Calculated properties

Within r2SCAN, Ni2Li2B in Immm is found to have a formation energy from the elements of -0.2 eV atom⁻¹. Within HSE06, Sr3SiO in P63cm is found to have a calculated bandgap energy of 1.5 eV. In the lab, Sr3SiO (Pnma) shows a band gap of 0.84 eV (powder, diffuse reflectance). Within HSE06, Cs3Ga2AlTe6 in I4/mcm is found to have a calculated minimum direct band gap of 2.04 eV. In16PbSe7S16 in Cmm2 was studied in HSEsol, where its magnetic moment per atom equals 0.0 Bohr magnetons per atom.